Computed values

Crystal; Space group; System; Functional; Calculated minimum direct band gap [eV]; experiment
Sc2O3; R3m; -; GW (G₀W₀@PBE); 5.505; Sc2O3 (Ia-3): band gap 6.0 eV (approximate)
CdSnO2; P4mm; keeping the MgSnO2 lattice; DFT (LDA); 0.912; -
Pb3MgSnS5; I4mm; biaxially strained by +1% in the (100) plane; DFT (PBEsol); 0.403; -
willemite-II Si3N4; I-43d; -1.5% biaxial strain in the (001) plane; PBE0; 6.490; unstrained Si3N4 (cubic spinel, Fd-3m): band gap 4.8 eV (powder, soft X-ray absorption and emission spectroscopy)
SrSe; Fm-3m; keeping the CaSe lattice; PBE0@PBE; 3.992; unstrained SrSe (phase not stated): smallest direct gap 4.47 eV (2 K, at X)
TaSbO5; Amm2; -; DFT (PBE); 1.649; -
La2CdS4; Fd-3m; on the lattice of Lu2CdS4; hybrid DFT (HSE06); 1.834; unstrained La2CdS4 (Th3P4 type, I-43d): band gap 2.6 eV
beta-NaFeO2-type MgSiN2; -; under biaxial strain of +3% in the (010) plane, other dimensions fixed; DFT (LDA); 4.051; MgSiN2 (Pna21): smallest direct gap 6.35 eV (film, optical transmittance)